Ru5 Sc4 Ta1 (R-3m, #166) by r2SCAN => density 8.93 g/cm³, energy above competing phases 2 meV/atom, cohesive energy 6.20 eV/atom, states at Fermi level 0.57 per eV per atom
Ba3 Cl2 In2 O5 (I4/mmm, #139) by r2SCAN+rVV10 => volume 18.6 Å³ per atom [observed: volume 18.64 Å³/atom (diffraction)]